Computed values

[DFT (PBEsol)] HfCr4Zn3 (P4/mmm) (remark: not the ground state): bulk modulus = 114 GPa
[PET-OMat-S (machine-learned potential)] Zr₆GaP₂ (#189), +3% biaxial strain in the (0001) plane: energy relative to the unstrained cell = 20.77 meV/atom, mean in-plane stress, positive in tension = 5.702 GPa
[DFT (PBEsol)] CuCd₂GaS₄ (#31): calculated smallest direct gap = 0.706 eV
[optB88-vdW] CaPbTe₂ (#123): bulk modulus = 38 GPa
[HSE06 hybrid DFT] AgCu2In5 (Cm), -0.8% biaxial strain in the (001) plane: volume = 20.7 Å³/atom
[HISS] UFe4Si4 (I4/m), +1.2% biaxial strain in the (001) plane (remark: not the ground state): calculated band gap = 0.00 eV
[r2SCAN meta-GGA] CaCuO2 (Cmmm), at 16 GPa: density of states within about 0.2 eV of the Fermi level = 0.258 states/eV per atom
[r2SCAN meta-GGA] Hf₂InC MAX phase, -3% uniaxial strain along [1-100]: volume = 17.2 Å³/atom
[DFT-LDA] CoNi₃Cu₄ (#35): density of states within about 0.2 eV of the Fermi level = 1.196 states/eV per atom, spin polarisation near the Fermi level = -63.21 %, largest spin moment on one atom = 1.477 μB
[r2SCAN+D3(BJ)] SnCuO₂ (#11): density of states within about 0.2 eV of the Fermi level = 0.436 states/eV per atom
[DFT (PBEsol)] Ti₃V₂Mn₃ (#71): density of states within about 0.2 eV of the Fermi level = 0.965 states/eV per atom
[r2SCAN+D3(BJ)] C₁₁H₇N (#4), +0.75% biaxial strain in the (001) plane: lattice constant a = 3.881 Å, lattice constant b = 13.61 Å, lattice constant c = 7.257 Å, density = 1.347 g/cm³, mean distance to the nearest neighbour = 1.141 Å, shortest distance from H to its first shell of neighbours = 1.082 Å
[HSE06+D3] AgNCO (Cmcm) (remark: doubtful: it relaxed to a cell whose proportions differ from the given one's by over 8%): calculated band gap = 3.59 eV; vs experimental value: optical gap = 4.0 eV (optical)
[HSE06 hybrid DFT] Mg₆TiO₈ (#225): energy of formation = -2.92 eV/atom
[DFT (PBEsol)] Pb₄CdSeTe₄ (#139): shear modulus (Hill average) = 24.39 GPa, Young's modulus (Hill average) = 61.70 GPa, elastic constant C11 = 72.98 GPa, elastic constant C12 = 44.77 GPa, elastic constant C13 = 9.46 GPa
[MS0] cubic perovskite SrNbO₃ (#221): density of states within about 0.2 eV of the Fermi level = 0.239 states/eV per atom